DFT results

- Sn₂GeO₆ (#14): HSE theoretical minimum vertical gap between the valence and conduction bands 3.02 eV, theoretical SOC-corrected band gap 3.03 eV, density 6.78 g/cm^3, signed distance to the hull of all other phases (positive above) 34 meV per atom
- BaAc2Al2TiO9 (P63/mmc): HSE theoretical minimum vertical gap between the valence and conduction bands 4.28 eV, theoretical SOC-corrected band gap 4.25 eV
- zinc tantalum oxide Zn₂Ta₂O₇ (#15): r²SCANh theoretical minimum vertical gap between the valence and conduction bands 4.50 eV, density 7.29 g/cm^3
- K₂B₄N₅H (#62): HSE theoretical minimum vertical gap between the valence and conduction bands 3.40 eV
- TiSiO2F4 (Cmme): HSE theoretical minimum vertical gap between the valence and conduction bands 3.97 eV, density 1.97 g/cm^3, signed distance to the hull of all other phases (positive above) 78 meV per atom
- aluminum nitride AlN (#61): HSE theoretical minimum vertical gap between the valence and conduction bands 5.30 eV [lab value: AlN (F-43m): smallest direct gap = 5.93 eV (film, spectroscopic ellipsometry)]
- NaBa₂SrCdAsS₃ (#160): r²SCAN theoretical minimum vertical gap between the valence and conduction bands 1.59 eV
- Na₄P₂Se₆ (#12): HSE theoretical minimum vertical gap between the valence and conduction bands 2.77 eV, theoretical SOC-corrected band gap 2.72 eV
- BeZnSi₂As₄ (#7): HSE theoretical minimum vertical gap between the valence and conduction bands 1.88 eV, theoretical SOC-corrected band gap 1.56 eV, density 4.41 g/cm^3, signed distance to the hull of all other phases (positive above) 18 meV per atom
- potassium magnesium telluride K₂MgTe₂ (#72): HSE theoretical minimum vertical gap between the valence and conduction bands 3.32 eV, theoretical SOC-corrected band gap 3.07 eV
- Zr2O3Te (Pcca): HSE theoretical minimum vertical gap between the valence and conduction bands 1.74 eV
- GeSi₁₁As (#8), NM calculation: HSE theoretical minimum vertical gap between the valence and conduction bands 0.82 eV, density 2.82 g/cm^3